Simulation summary

1. OsO4 (osmium tetraoxide) in C2/c, #15: HSE06, corrected for spin-orbit coupling calculated smallest valence-to-conduction band separation at the same k-point 5.18 eV
2. Ba2YInTe5 in Cmc21: B3LYP calculated smallest valence-to-conduction band separation at the same k-point 1.83 eV; vs observed: band gap = 1.36 eV (powder, diffuse reflectance)